Computed values

[evGW0@r2SCAN] BrI2 [C2, #5], -1% uniaxial strain along [100] (remark: doubtful: the step to a band edge, which was taken from another method's bands, may not hold here): calculated smallest direct gap = 3.046 eV
[r2SCAN] β-AgAlO2: calculated smallest direct gap = 1.460 eV
[rev-vdW-DF2] Pt2Se6Zr [C2/m, #12], -2.4% biaxial strain in the (001) plane: calculated smallest direct gap = 0.442 eV
[HSE06+D3] C7H8S [P2_1, #4]: calculated smallest direct gap = 4.841 eV
[HSE06] AgBiSe4Si [I-4, #82]: calculated smallest direct gap = 1.971 eV, hole mass (harmonic mean over directions) = 0.491 m_e
[HSE06] Cd8SeTe7 [Pmm2, #25]: calculated smallest direct gap = 1.390 eV, hole mass (harmonic mean over directions) = 0.225 m_e
[HSE06] MgPbSnTe3 [P3m1, #156]: calculated smallest direct gap = 0.927 eV
[PBEsol] Ag3PS4 [Pmn2_1, #31]: calculated smallest direct gap = 1.025 eV [lab value: band gap 2.43 eV (powder, diffuse reflectance)]
[MN12-SX] BaBiK [P-62m, #189]: calculated smallest direct gap = 0.941 eV, hole mass (harmonic mean over directions) = 0.403 m_e
[HSE06] MgPPb2Sb [Cmc2_1, #36]: calculated smallest direct gap = 0.730 eV
[HSE06] AsGa5InSb5 [P3m1, #156]: calculated smallest direct gap = 0.613 eV
[r2SCAN+D3(BJ)] C4Br4S3 [P-1], on the lattice of C4Cl4S3: calculated smallest direct gap = 1.527 eV
[DSH+SOC] C12H14N2O2Te4 [P2_1/c, #14]: calculated smallest direct gap = 1.955 eV
[WC] TeTl2 [P-3m1, #164], +1.5% biaxial strain in the (0001) plane (remark: doubtful: the gap is so narrow that the bands may be crossed or inverted): calculated smallest direct gap = 0.583 eV
[LMBJ] 4H-CGe, -4.5% uniaxial strain along [0001], other dimensions held: calculated smallest direct gap = 3.334 eV
[DD-r2SCANH] InGaB2N4 [I-42m]: calculated smallest direct gap = 3.666 eV
[HSE06@PBE] Al8As3PSb4 [C2, #5]: calculated smallest direct gap = 1.811 eV
[MN12-SX] B4CCl6O [R3m, #160], at 1 GPa: calculated smallest direct gap = 5.500 eV
[HSE06] chalcopyrite Sb2SnZn: calculated smallest direct gap = 0.480 eV [lab value: band gap 0.4 eV (chalcopyrite, 298 K)]
[GW (G0W0 from PBE)] Br2Cl2RbY [R3m, #160]: calculated smallest direct gap = 6.509 eV
[PBE0] Cd2O8Sn3 [C2/m, #12]: calculated smallest direct gap = 3.572 eV
[HSE06] GeHfO8Si2 [Pm, #6]: calculated smallest direct gap = 3.715 eV, hole mass (harmonic mean over directions) = 1.563 m_e
[r2SCAN] Cd2S5TeZn4 [P3, #143], -1.5% biaxial strain in the (0001) plane: calculated smallest direct gap = 2.089 eV
[HSE06@PBE] CdMg7O8 [P3m1]: calculated smallest direct gap = 2.640 eV
[B1WC] BaFGeSc [P4/nmm, #129]: calculated smallest direct gap = 1.615 eV
[r2SCAN] CaNbO6V [Cm, #8]: calculated smallest direct gap = 2.888 eV
[B3LYP] HfS3Se3Zr2 [R3, #146]: calculated smallest direct gap = 2.439 eV, median energy of the optical transitions = 5.359 eV
[HSE06] CdI3Na [R-3, #148], -1% biaxial strain in the (0001) plane: calculated smallest direct gap = 3.421 eV
[HSE06] La8O8STe3 [P4/mmm, #123]: calculated smallest direct gap = 2.977 eV
[mTASK] Pb4SSe2Te [P4mm]: calculated smallest direct gap = 1.092 eV
[WC] hexagonal TeZn [P6_3mc, #186], -2.4% biaxial strain in the (10-10) plane (remark: doubtful: the result may owe much to the strain of another method's geometry): calculated smallest direct gap = 1.129 eV [lab value: TeZn (P63mc): band gap 2.3 eV (nanostructure, micro-photoluminescence of single nanowires at room temperature)]
[r2SCAN] Nb2O6Pb [Pmma, #51], on the lattice of BaNb2O6: calculated smallest direct gap = 2.796 eV